DFT results

Task: estimate the PET-OMAD-S+D3(BJ) (machine-learned potential) result for trigonal ordered Mg0.5Cd0.5S (P3m1, no. 156) (+1.5% uniaxial strain parallel to [0001]).
Answer: cell volume per atom 23.1 Å³ per atom

Q: What does TPSS give for half-Heusler NbFeSb?
A: The cell volume per atom is 17.3 Å³ per atom.

Task: estimate the PBE+D3(BJ) result for fluorite-type SrCl2 (Fm-3m, no. 225) (+3% (001) biaxial strain).
Answer: cell volume per atom 29.3 Å³ per atom
As measured, unstrained SrCl2 (Fm-3m) has a volume of 28.23 Å³/atom (diffraction).

Task: estimate the PET-OMAD-S (machine-learned potential) result for zinc-blende BP (F-43m, no. 216).
Answer: cell volume per atom 11.5 Å³ per atom
In experiments on BP (F-43m), the volume is 11.77 Å³/atom (diffraction).

Task: estimate the PBEsol result for tetragonal B2NP (P-4m2, no. 115).
Answer: cell volume per atom 8.6 Å³ per atom

Q: What does PBEsol give for trigonal AuGaPAs (P3m1, no. 156)?
A: The cell volume per atom is 21.5 Å³ per atom.

Task: estimate the PBEsol result for hcp Cd.
Answer: cell volume per atom 21.1 Å³ per atom
In experiments on it, the volume is 21.59 Å³/atom (diffraction).

Task: estimate the MEAM (force field) result for wurtzite AlN (P63mc, no. 186) (-2% (0001) biaxial strain).
Answer: cell volume per atom 10.2 Å³ per atom
As measured, unstrained AlN (P63mc) has a volume of 10.43 Å³/atom (diffraction).

Task: estimate the PET-MAD-S 1.6 (machine-learned potential) result for trigonal Pt2Ga3 (P-3m1, no. 164).
Answer: cell volume per atom 16.4 Å³ per atom
In experiments on it, the volume is 15.95 Å³/atom (diffraction).

Q: What does r2SCAN give for trigonal AgTiS2 (P-3m1, no. 164)?
A: The cell volume per atom is 17.5 Å³ per atom.

Q: What does PBE give for ScAl2N3 (P3m1) (+1% uniaxial strain along [0001])?
A: The cell volume per atom is 12.0 Å³ per atom.

Q: What does WC give for hexagonal Ta2WCN2 (P-6m2, no. 187)?
A: The cell volume per atom is 10.7 Å³ per atom.

Q: What does LDA give for tetragonal ZrPt2Si2 (I4/mmm, no. 139)?
A: The cell volume per atom is 15.5 Å³ per atom.

Q: What does PBE give for cubic KTaO3?
A: The cell volume per atom is 12.8 Å³ per atom.
When it is measured, the volume is 12.69 Å³/atom (298 K, diffraction).

Task: estimate the PBE result for B20 PtAl (at 3 GPa).
Answer: cell volume per atom 14.6 Å³ per atom

Task: estimate the PET-MAD-S 1.6+D3(BJ) (machine-learned potential) result for ZnTe (F-43m).
Answer: cell volume per atom 28.0 Å³ per atom
When ZnTe (F-43m) is measured, the volume is 28.22 Å³/atom (diffraction).

Task: estimate the PBEsol result for CsCl-type CoAl (-1% (001) biaxial strain).
Answer: cell volume per atom 11.1 Å³ per atom

Task: estimate the PET-OMat-S (machine-learned potential) result for zinc-blende GaAs (F-43m) (-1.5% uniaxial strain along [110]).
Answer: cell volume per atom 23.6 Å³ per atom
In the lab, unstrained GaAs (F-43m) shows a volume of 22.59 Å³/atom (diffraction).

Task: estimate the r2SCAN result for hexagonal TiMoN2 (P-6m2, no. 187).
Answer: cell volume per atom 9.8 Å³ per atom

Task: estimate the PBEsol result for hexagonal NaNbS2 (P63/mmc, no. 194) (-1.5% uniaxial strain parallel to [0001]).
Answer: cell volume per atom 17.3 Å³ per atom
Experiment gives unstrained NaNbS2 (P63/mmc) a volume of 17.81 Å³/atom (diffraction).

Task: estimate the PBE result for tetragonal Sr2SeO (P4/mmm, no. 123).
Answer: cell volume per atom 25.3 Å³ per atom

Q: What does PET-OMAD-S (machine-learned potential) give for NaCl-type ScS (at 2.5 GPa)?
A: The cell volume per atom is 16.6 Å³ per atom.
In experiments on ScS (Fm-3m) at ambient pressure, the volume is 17.23 Å³/atom (diffraction).

Q: What does AM05 give for α-Ti (-0.8% (0001) biaxial strain)?
A: The cell volume per atom is 16.6 Å³ per atom.
Experimentally, unstrained Ti (P63/mmc) has a volume of 17.66 Å³/atom (diffraction).

Task: estimate the LDA result for wurtzite MgSe (P63mc, no. 186) (at 3 GPa).
Answer: cell volume per atom 24.0 Å³ per atom

Task: estimate the PET-OMAD-S+D3(BJ) (machine-learned potential) result for delafossite ScCuO2 (R-3m) (at 5 GPa).
Answer: cell volume per atom 11.9 Å³ per atom
Experiment gives ScCuO2 (R-3m) at ambient pressure a volume of 12.75 Å³/atom (diffraction).

Q: What does LDA give for L21 ZrNi2Al?
A: The cell volume per atom is 13.5 Å³ per atom.

Q: What does PET-OMat-S (machine-learned potential) give for MgMoN2 (P63/mmc)?
A: The cell volume per atom is 9.8 Å³ per atom.
In experiments on it, the volume is 9.68 Å³/atom (298 K, diffraction).

Task: estimate the PBE+D3 result for hexagonal AgIn (P-6m2, no. 187).
Answer: cell volume per atom 20.5 Å³ per atom

Q: What does r2SCAN give for LaAl4 (I4/mmm)?
A: The cell volume per atom is 21.2 Å³ per atom.

Task: estimate the PBEsol result for rhombohedral NaInSe2 (R-3m, no. 166).
Answer: cell volume per atom 23.8 Å³ per atom
In the lab, it shows a volume of 23.79 Å³/atom (diffraction).

Task: estimate the PBEsol result for cristobalite-type BPO4.
Answer: cell volume per atom 10.7 Å³ per atom
Experiment gives it a volume of 10.38 Å³/atom (diffraction).

Task: estimate the r2SCAN result for MgCd2Se3 (I-4m2).
Answer: cell volume per atom 28.0 Å³ per atom